First-principles data

| crystal | symmetry | method | result | observed |
|---|---|---|---|---|
| B-type Y$_2$O$_3$ | - | PBE0 | electronic permittivity 3.81; lowest optical vibration at Γ 92 cm⁻¹; highest vibration at Γ, with the longitudinal shift 653 cm⁻¹ | Y2O3 (Ia-3): electronic permittivity 3.64 |
| ordered Sc$_{0.25}$Ga$_{0.75}$N | #8 | r2SCAN | electronic permittivity 5.77; lowest optical vibration at Γ 140 cm⁻¹; highest vibration at Γ, with the longitudinal shift 739 cm⁻¹; mean frequency of the polar vibrations 518 cm⁻¹ | - |
| Li$_2$ZnGeO$_4$ | #31 | r2SCANh | electronic permittivity 2.99; lowest optical vibration at Γ 98 cm⁻¹; highest vibration at Γ, with the longitudinal shift 819 cm⁻¹ | - |
| Ca$_2$TiO$_4$ | #61 | HSE06 | electronic permittivity 4.17; lowest optical vibration at Γ 94 cm⁻¹; highest vibration at Γ, with the longitudinal shift 824 cm⁻¹ | - |
| Fe$_2$P$_3$O$_{10}$ | #11 | HSE06, on the structure from r2SCAN+U | electronic permittivity 4.64 | - |
| ZrTi$_2$O$_6$ | #1 | r2SCAN | electronic permittivity 5.91; lowest optical vibration at Γ 65 cm⁻¹; highest vibration at Γ, with the longitudinal shift 830 cm⁻¹; mean frequency of the polar vibrations 148 cm⁻¹ | - |
| cubic perovskite LaAlO$_3$ | - | r2SCAN | electronic permittivity 4.45; lowest optical vibration at Γ 156 cm⁻¹; highest vibration at Γ, with the longitudinal shift 741 cm⁻¹ | LaAlO3 (perovskite, R-3c): electronic permittivity 4.51 (single crystal, FTIR reflectivity with factorized TO-LO fit) |
| K2NiF4-type Ca$_2$GeO$_4$ | - | r2SCAN0 | electronic permittivity 3.34; lowest optical vibration at Γ 164 cm⁻¹; highest vibration at Γ, with the longitudinal shift 843 cm⁻¹ | - |
| Tb2Sn2O7 | Fd-3m | r2SCAN | electronic permittivity 4.05; lowest optical vibration at Γ 62 cm⁻¹; highest vibration at Γ, with the longitudinal shift 744 cm⁻¹ | - |
| Na$_2$CoV$_2$O$_7$ | #113 | HSE06, on the structure from r2SCAN+U | electronic permittivity 3.11 | - |
| Sr$_2$Hf$_7$O$_{16}$ | #148 | r2SCAN0 | electronic permittivity 3.84; lowest optical vibration at Γ 100 cm⁻¹; highest vibration at Γ, with the longitudinal shift 812 cm⁻¹ | - |
| ZnSb2O6 | P42/mnm | HSE06 | electronic permittivity 3.93; lowest optical vibration at Γ 108 cm⁻¹; highest vibration at Γ, with the longitudinal shift 815 cm⁻¹ | - |